Computed values

Compound & Space group & System & expt. & Method & Remark & Result \\
\hline
Fe7Tm2Sr4O15 & #65 & - & - & PBE+U & - & volume 13.6 Å³/atom \\
GeS & Pnma & on the lattice of SnS & unstrained GeS (orthorhombic): band gap = 1.6 eV (indirect) & HSE06@PBE & - & computed band gap 2.09 eV \\
Mn2NiS2Se & P3m1 & - & - & revPBE & doubtful & density of states within about 0.2 eV of the Fermi level 0.426 states/eV per atom; spin polarisation near the Fermi level 30.37 %; largest spin moment on one atom 4.009 μB \\
CoZnRb2Cl6 & #164 & - & - & PBEsol & - & formation energy -1.34 eV/atom \\
GaInNAs & #156 & uniaxial [0001] strain of -1.2% & - & PBEsol & - & density of states within about 0.2 eV of the Fermi level 0.103 states/eV per atom; energy relative to the unstrained cell 1.421 meV/atom; uniaxial stress, positive in tension -1.907 GPa \\
BiFeSbTe4 & - & free-standing 2D crystal & - & PBEsol & - & density of states within about 0.2 eV of the Fermi level 0.783 states/eV per atom; spin polarisation near the Fermi level -52.21 %; largest spin moment on one atom 3.059 μB \\
Al2NP & #156 & - & - & PBE & - & lattice constant a 3.485 Å; lattice constant c 5.798 Å; density 2.694 g/cm³; mean distance to the nearest neighbour 2.037 Å \\
InPdEu & #62 & - & - & PBE+U & - & formation energy -0.68 eV/atom \\
In3Ag5Sb4 & #25 & - & - & revPBE+D3(BJ) & - & density of states within about 0.4 eV of the Fermi level 0.377 states/eV per atom \\
WSnCu2O6 & #148 & - & - & PBEsol & doubtful & hole mass (harmonic mean over directions) 4.083 m_e \\
MgSnN2 & R3m & on the lattice of MgGeN2 & - & PET-MAD-S 1.6 (machine-learned potential) & without LO-TO splitting & highest zone-center phonon frequency 806 cm-1 \\
MnSr3Si5O14 & #150 & - & - & r2SCAN & - & net magnetic moment 0.22 μB/atom \\
MgCuF4 & Cmmm & - & - & PET-OMat-S (machine-learned potential) & - & volume 11.5 Å³/atom \\
ordered Ga0.5Al1.5O3 & #148 & ordered R-3 structure with 50% unlike-atom pairs & - & PBEsol & - & volume 8.9 Å³/atom \\
AlSrLi3Te4 & #215 & (001) plane strained biaxially by +2%, remaining dimensions unchanged & - & r2SCAN & - & mean electron effective mass 0.33 m_e \\
AgAuIn2O4 & P-6m2 & - & - & PBEsol & - & lattice constant a 3.296 Å; lattice constant c 12.45 Å; density 8.486 g/cm³; mean distance to the nearest neighbour 2.081 Å \\
InN & #216 & - & InN (P63mc): volume = 15.39 Å³/atom (diffraction) & PBEsol & - & volume 15.4 Å³/atom \\
FeCuP & #189 & at p = 6 GPa & - & PBE & - & volume 11.5 Å³/atom \\
TiTaSe2Te2 & #156 & - & - & LDA & - & computed band gap 0.00 eV \\
ordered AlSe0.5S0.5 & #187 & (0001) in-plane biaxial strain of -0.75% & - & PBE+D3(BJ) & - & volume 22.7 Å³/atom \\
Ge2BiInS5 & #156 & - & - & GW (G0W0@PBE) & - & computed band gap 0.96 eV \\
Ni6MoNb & #187 & at p = 2.5 GPa & - & PBEsol & - & volume 11.5 Å³/atom \\
ZrGeO4 & #31 & (100) in-plane biaxial strain of +3% & - & LDA & - & hole mass (harmonic mean over directions) 1.984 m_e \\
L12 AuCu3 & Pm-3m & - & volume = 13.08 Å³/atom (diffraction) & EAM (force field) & - & volume 13.2 Å³/atom \\
Rh4TaScLi2 & #166 & - & - & PBEsol & doubtful: it includes the strain energy of another functional's geometry & formation energy -0.55 eV/atom \\
CoCl2 & - & free-standing 2D crystal & - & HSE06 & - & computed band gap 3.85 eV \\
Sn2HfGeO8 & #47 & (100) in-plane biaxial strain of -1.6% & - & PBEsol & - & computed band gap 1.36 eV \\
TiWN2 & P-6m2 & P-6m2 order with 8% unlike pairs & - & r2SCAN & - & formation energy -0.98 eV/atom \\
Zn2Ni5Fe3 & #123 & - & - & PBE & - & lattice constant a 2.580 Å; lattice constant c 17.47 Å; density 8.452 g/cm³; mean distance to the nearest neighbour 2.512 Å; shortest distance from Fe to its first shell of neighbours 2.496 Å; longest distance from Fe to its first shell of neighbours 2.580 Å \\
Hf3ZrO8 & P-42m & +0.5% biaxial strain in the (001) plane & - & PET-MAD-S 1.6 (machine-learned potential) & - & energy relative to the unstrained cell 0.991 meV/atom; mean in-plane stress, positive in tension 2.888 GPa \\
CuPt-ordered Ga0.5Al0.5As & - & - & - & LDA & - & volume 22.3 Å³/atom \\
Zn2CdO3 & #44 & (001) in-plane biaxial strain of -0.75% & - & PET-MAD-S 1.6 (machine-learned potential) & - & energy relative to the unstrained cell 0.303 meV/atom; mean in-plane stress, positive in tension -0.514 GPa \\